compound	space group	case	functional	result	expt.
hexagonal Zn3PAs	P-6m2, No. 187	-	SevenNet-l3i5 (machine-learned potential)	formation energy -0.16 eV per atom	-
orthorhombic SrCo2O3	Cmmm, No. 65	(010) plane strained biaxially by +0.8%	DFT (PBE)	lattice constant a 3.865 Å; lattice constant b 11.34 Å; lattice constant c 3.713 Å; density 5.170 g/cm³; mean distance to the nearest neighbour 1.996 Å; shortest distance from Co to its first shell of neighbours 1.843 Å	-
orthorhombic ordered Sn0.25Ge0.25Si0.5O2	Imm2, No. 44	-	MACE-MPA-0 (machine-learned potential)	shear modulus (Hill average) 128.3 GPa; Young's modulus (Hill average) 324.6 GPa; Poisson's ratio (Hill average) 0.265; longitudinal speed of sound in a polycrystal 8.603 km/s; transverse speed of sound in a polycrystal 4.867 km/s; elastic Debye temperature 758.5 K	-
tetragonal ordered Ge0.2Sn0.8S0.4Te0.6	I4mm, No. 107	under 1.5 GPa	WC	volume 27.2 Å³ per atom	-
CdHg2Zn2S5	Imm2	-	PET-MAD-S 1.6 (machine-learned potential)	bulk modulus 62 GPa	-
tetragonal PbSnO2	P4mm, No. 99	uniaxial strain ∥ [110]: +1.5%	rev-vdW-DF2	energy relative to the unstrained cell 1.668 meV/atom; uniaxial stress, positive in tension 1.996 GPa	-
TaNbC	P3m1	-	DFT (PBEsol)	volume 13.7 Å³ per atom	-
Sn3PtS8	R-3m	-	HSE06@PBE	computed smallest direct gap 1.821 eV	-
rock-salt CaSe	Fm-3m	+3.38% shear strain between [001] and [110]	DFT (PBEsol)	computed smallest direct gap 2.739 eV	unstrained CaSe (NaCl type, Fm-3m): smallest direct gap 4.9 eV (single crystal, 2 K, direct gap at X point)
L12-ordered NiPt3	-	(110) plane strained biaxially by -1.2%	DFT (PBE)	density of states within about 0.4 eV of the Fermi level 1.433 states/eV per atom; largest spin moment on one atom 0.882 μB	-
Mg3V2As3	R32	-	DFT (LDA)	density of states within about 0.2 eV of the Fermi level 0.477 states/eV per atom; spin polarisation near the Fermi level -1.15 %; largest spin moment on one atom 2.422 μB	-
β-GaS	-	initial symmetry P63/mmc	r²SCAN+D3(BJ)	volume 21.6 Å³ per atom	volume 21.57 Å³/atom (diffraction)